Computed values

gamma-Si3N4 in Fd-3m, no. 227, (001) in-plane biaxial strain of +0.5% by PBEsol -> elastic strain energy 0.731 meV atom⁻¹, average of the two in-plane principal stresses (tension taken as positive) 2.892 GPa
K3NaS2O8 in P-3m1, +2.4% biaxial strain in the (10-10) plane by optB88-vdW -> mean atomic volume 14.9 Å^3/atom [lab value: unstrained K3NaS2O8 (P-3m1): volume = 14.59 Å³/atom (diffraction)]
GaIn2PAs2 in Cm, no. 8 by PBEsol -> minimum first-shell coordination distance d_min of As 2.464 Å, maximum first-shell bond length around arsenic 2.650 Å
BaSrHfTiO6 in Pmmm, -1.5% uniaxial strain along [001] by PBEsol -> hole effective mass mh* harmonically averaged over directions 1.212 m_0, elastic strain energy 2.612 meV atom⁻¹, uniaxial normal stress (compression negative) -4.345 GPa
ZrPbO2Se in P4mm, no. 99, +2% (100) biaxial strain, out-of-plane dimension fixed by GLLB-SC -> hole effective mass mh* harmonically averaged over directions 0.795 m_0
MnLiCsO3 in Cmcm, no. 63 by PBE+U -> maximum local spin moment 2.960 Bohr magnetons
InLuO3 in Pnma, no. 62 by AM05 (remark: doubtful: it includes the strain energy of another functional's geometry) -> energy relative to the C2/m phase 0.15 meV atom⁻¹
AlAuSe2 in Pmn21, no. 31, uniaxial strain ∥ [100]: +2.4% by PBE+D3(BJ) -> maximum first-shell bond length around selenium 2.609 Å, ⟨ε⊥⟩ -1.286 %
TaSnS2Te2 in Imm2 by SevenNet-l3i5 (machine-learned potential) (remark: doubtful: it relaxed to a cell whose proportions differ from the given one's by over 8%) -> mean atomic volume 33.8 Å^3/atom
CuAlO2 in P4mm by RPBE+U -> mean atomic volume 11.2 Å^3/atom [lab value: CuAlO2 (R-3m): volume = 10.04 Å³/atom (diffraction)]
SnCe3O8 in C2/m, no. 12 by PBEsol -> mean atomic volume 12.7 Å^3/atom
Ba2RuSnO6 in P4/mmm by PBE -> mean atomic volume 13.9 Å^3/atom
GeSiO4 in P21, no. 4, under 8 GPa by CHGNet 0.3.0 (machine-learned potential) -> mean atomic volume 12.7 Å^3/atom
K2NiF4-type TiSr2O4 by PBEsol -> mean atomic volume 13.4 Å^3/atom [lab value: volume = 13.58 Å³/atom (diffraction)]
CuSbTe2 in P3m1, no. 156 by LDA (remark: without LO-TO splitting) -> highest Γ-point phonon frequency 211 cm-1
RuSi in Fm-3m, no. 225 by PBE -> mean atomic volume 14.6 Å^3/atom